Simulation summary

SevenNet-l3i5 (machine-learned potential) predicts that tetragonal Sc2V2IrCu (space group P4/mmm) has a volume per atom of 16 Å³/atom.
GFN1-xTB (tight binding) gives orthorhombic Si3GeSn2 (space group Imm2) (+1.5% biaxial strain in the (001) plane) a volume per atom of 26 Å³/atom.
PBE+D3(BJ) gives 2H-CuInO2 (+3.6% biaxial strain in the (0001) plane) a volume per atom of 15 Å³/atom. Experiment gives unstrained CuInO2 (R-3m) a volume of 13.60 Å³/atom (diffraction).
SevenNet-l3i5 (machine-learned potential) gives monoclinic Ru2CoNi (space group P2/m) a volume per atom of 13 Å³/atom.
DFT-r2SCAN gives tetragonal Sc2AlN3 (space group I4/mmm) (+3% uniaxial strain along [110]) a volume per atom of 11 Å³/atom.
MACE-MPA-0 (machine-learned potential) gives ScMn4Al8 (space group I4/mmm) a volume per atom of 15 Å³/atom. Experiment gives it a volume of 14.99 Å³/atom (diffraction).
DFT-PBEsol predicts that Sn2GeSi (space group Pmm2) (+0.75% biaxial strain in the (001) plane) has a volume per atom of 28 Å³/atom.
DFT-PBEsol predicts that orthorhombic PbPt3S4 (space group Pmmm) has a volume per atom of 21 Å³/atom.